Computed values

formula, space group, case, observed, functional, remark, result
P2O2Te, I4/mmm, -, -, DFT-r2SCAN, -, density of states N(E) averaged over approximately E_F ± 0.2 eV 0.244 states/eV per atom
PtV5, C2/m, -, -, DFT-PBEsol, -, min. optical phonon freq. at Γ (imag. as negative) 145.4 1/cm
caesium auride oxide, Pm-3m, -, -, DFT-PBEsol, -, formation energy per atom -0.65 eV per atom
MgPt4ZnSb, P4/mmm, -, -, HSE12+SOC, -, density of states N(E) averaged over approximately E_F ± 0.2 eV 0.222 states/eV per atom
CMgTi2, R-3m, -, -, PET-OMAD-S (machine-learned potential), -, mean atomic volume 15.0 Å³/atom
greenockite (cadmium monosulfide), -, +1% uniaxial strain along [1-100], -, rSCAN, -, energy relative to the unstrained structure 0.383 meV/atom; applied uniaxial stress (σ > 0 for tension) 0.500 GPa
CrRh2Sn, I4/mmm, -1% uniaxial strain along [110], -, TM, -, density of states N(E) averaged over approximately E_F ± 0.4 eV 0.500 states/eV per atom; maximum atom-resolved spin moment 2.816 Bohr magnetons
Mo3S6Te2Ti, P3m1, -, -, rVV10, -, density of states N(E) averaged over approximately E_F ± 0.4 eV 0.269 states/eV per atom; Hill-averaged shear modulus G_H 27.87 GPa; Young's modulus (Voigt–Reuss–Hill average) 70.86 GPa; elastic modulus C11 163.1 GPa; elastic modulus C12 45.67 GPa; elastic modulus C13 14.68 GPa
Ag4Cu, Fmmm, -, -, HSE12s, -, calculated band gap 0.00 eV
Cu2LaLuO2Se2, P4mm, "-2.4% uniaxial strain along [100], other dimensions held", -, r2SCAN+D4, -, energy relative to the unstrained structure 5.764 meV/atom; applied uniaxial stress (σ > 0 for tension) -4.678 GPa
As3In5O3, Pmm2, -, -, DFT-PBEsol, -, incompressibility 47 GPa
Co2NiSn2, R3m, -, -, PET-OMat-S (machine-learned potential), without LO-TO splitting, highest optical phonon frequency at Γ 219 1/cm
SSe4TeZn6, P3m1, -, -, Stillinger-Weber (force field), -, incompressibility 80 GPa
AgPt3, P4/mmm, -, AgPt3 (Pm-3m): volume 14.83 Å³/atom (diffraction), DFT (LDA), -, mean atomic volume 15.0 Å³/atom
Ba3B2Hf3O12, P-62m, -, -, r2SCAN+D3(BJ)-ATM, without LO-TO splitting, highest optical phonon frequency at Γ 1344 1/cm
Ni6SnTa, P4/mmm, -2% biaxial strain in the (110) plane, -, DFT-PBEsol, -, calculated band gap 0.00 eV
PbSn3Te4, Pm-3m, -, -, PET-OMAD-S (machine-learned potential), -, formation energy per atom -0.31 eV per atom
K2NbO6Ti, Fm-3m, -, -, DFT-r2SCAN, -, formation energy per atom -2.66 eV per atom
Ag2BSe4Tl, I-4, -, -, DFT-r2SCAN, -, formation energy per atom -0.19 eV per atom
barium silicide, P6/mmm, -, "BaSi2 (orthorhombic, Pnma): highest zone-centre phonon 486 cm⁻¹ (film, Raman microscopy)", DFT-PBEsol, without LO-TO splitting, highest optical phonon frequency at Γ 439 1/cm
PdTi3, Pm-3n, -, -, EAM (force field), without LO-TO splitting, highest optical phonon frequency at Γ 400 1/cm
α-strontium metasilicate, C2/c, +1.2% biaxial strain in the (001) plane, "unstrained SrSiO3 (C2/c): refractive index 1.599 (at 589 nm, least principal value)", DFT-PBEsol, -, min. optical phonon freq. at Γ (imag. as negative) 83.08 1/cm; average electronic part of the relative permittivity 2.798; mean long-wavelength refractive index 1.673
NiPt, R-3m, on the lattice of CuNi, "unstrained Ni0.5Pt0.5 (alloy, Fm-3m): ordered moment 0.28 μB (for Ni, magnetic diffuse neutron scattering)", DFT (LDA), -, density of states N(E) averaged over approximately E_F ± 0.2 eV 1.546 states/eV per atom; Fermi-surface average of v_F 3.542 10⁵ m/s; spin polarization ratio near the Fermi energy -24.08 %; maximum atom-resolved spin moment 0.335 Bohr magnetons
BeS6Zn5, P3m1, -, -, DFT-PBEsol, -, Debye temperature Θ_D from the average sound velocity 380.8 K
Cl5Fr2MoO, I4mm, -, -, DFT-PBEsol, -, net magnetic moment μ 0.11 Bohr magnetons per atom
molybdenum mononitride, P63/mmc, -, MoN (P63mc): volume 10.01 Å³/atom (diffraction), HSE12, -, mean atomic volume 9.7 Å³/atom
Bi3Cs4N4Sb, Cm, -, -, DFT-r2SCAN, -, crystal density 4.901 g/cm^3; mean nearest-neighbor separation 2.511 angstrom; a 18.43 angstrom; length of lattice vector b 5.390 angstrom; c-axis lattice parameter 9.350 angstrom; conventional unit cell angle β 102.9 degrees
F6H3K2Na, C2/m, -, -, DFT-PBEsol, -, formation energy per atom -2.31 eV per atom
Au4Ga4LaSc2Y, C2/m, -, -, DFT-PBEsol, -, v_L (polycrystal) 4.189 km/s; polycrystalline transverse sound velocity 2.295 km/s; Debye temperature Θ_D from the average sound velocity 281.6 K
boron monoarsenide, P63/mmc, -, -, r2SCAN+SOC, doubtful: it includes the strain energy of another functional's geometry, energy difference ΔE with respect to the zincblende phase 1151 meV/atom
Ge2Si, I41/amd, +1% biaxial strain in the (110) plane, -, PET-MAD-S 1.6 (machine-learned potential), -, mean atomic volume 22.1 Å³/atom
delafossite CoCuO2, -, -, -, DFT-PBEsol, -, calculated band gap 0.42 eV